First-principles data

Compound & Space group & System & Theory & Result & lab value \\
\hline
Ga$_6$AsSb$_5$ & Cm & aluminum atom occupying a gallium lattice site (AlGa) (site 6 of 6), 1 out of 18 & r2SCAN & length of lattice vector a 15.92 Å; unit-cell edge length b 4.276 Å; unit cell dimension c 10.20 Å; average bond length at the dopant site (4 nearest neighbors) 2.668 Å; ΔV/V (per-atom volumes) 0.004 % & - \\
ordered In$_{0.75}$Ga$_{0.25}$Se & P3m1 & silicon atom occupying a gallium lattice site (SiGa), 1 out of 4 & PBE+D3(BJ) & length of lattice vector a 3.975 Å; unit cell dimension c 16.56 Å; average bond length at the dopant site (4 nearest neighbors) 2.446 Å; ΔV/V (per-atom volumes) -0.179 % & - \\
delafossite CoPdO$_2$ & R$\bar{3}$m & - & PBEsol & length of lattice vector a 2.814 Å; unit cell dimension c 17.69 Å; ρ 8.101 g/cc; mean nearest-neighbor separation 1.912 Å; closest atom–atom distance 1.884 Å & a = 2.831, c = 17.746 Å (delafossite 3R, hexagonal setting, powder X-ray diffraction) \\
Al$_7$Cd & P2/m & zinc atom occupying an aluminum lattice site (ZnAl) (site 4 of 5), x_Zn = 7.14% & PBE & length of lattice vector a 4.991 Å; unit-cell edge length b 2.873 Å; unit cell dimension c 9.877 Å; average bond length at the dopant site (12 nearest neighbors) 2.886 Å; ΔV/V (per-atom volumes) -0.230 % & - \\